First-principles data

ordered Si$_{0.5}$Ge$_{0.5}$ (space group R-3m) (+3% [11-20] uniaxial strain, lateral dimensions fixed) was studied in PET-MAD-S 1.6 (machine-learned potential), where its lowest Γ-point phonon frequency excluding acoustic modes (imaginary reported as negative) equals 91.65 cm⁻¹.
Experiment gives Al (Fm-3m) a bulk modulus of 70 GPa. dhcp Al (space group P63/mmc) (started as P63/mmc) was studied in DFT-PBEsol, where its bulk modulus B equals 82 GPa.
Within DFT-r2SCAN, ordered Hf$_{0.5}$Ti$_{0.5}$B$_{2}$ (space group P6/mmm) (uniaxial [0001] strain of +2.4%) (remark: without LO-TO splitting) is found to have a highest optical phonon frequency at Γ of 876 cm⁻¹.
Within DFT-PBE, a 2D form of WNbS$_{4}$ is found to have a work function of 5.93 eV.
Li3Al (space group I4/mmm) was studied in DFT-PBE, where its near-Fermi-level density of states (DOS, window half-width ≈ 0.2 eV) equals 0.394 states/eV per atom and its average Fermi velocity equals 6.944 10⁵ m/s.
Within PET-MAD-S 1.6 (machine-learned potential), ZnHgCdS$_{3}$ (space group P3m1) (-1% (0001) biaxial strain) is found to have a volume per atom of 23.3 Å³ per atom.
When unstrained MnP (Pnma) is measured, the ordered moment is 1.3 μB (for Mn). Within DFT-PBEsol, MnP (space group P63/mmc) (on the lattice of MnAs) is found to have a near-Fermi-level density of states (DOS, window half-width ≈ 0.2 eV) of 0.716 states/eV per atom, an average Fermi velocity of 3.217 10⁵ m/s, a degree of spin polarisation around E$_{F}$ of -11.09 % and a highest spin moment of any atom of 2.637 μB.
HfTi$_{3}$CN$_{3}$ (space group Amm2) (+2.25% (100) biaxial strain, out-of-plane dimension fixed) was studied in DFT (LDA), where its near-Fermi-level density of states (DOS, window half-width ≈ 0.2 eV) equals 0.392 states/eV per atom.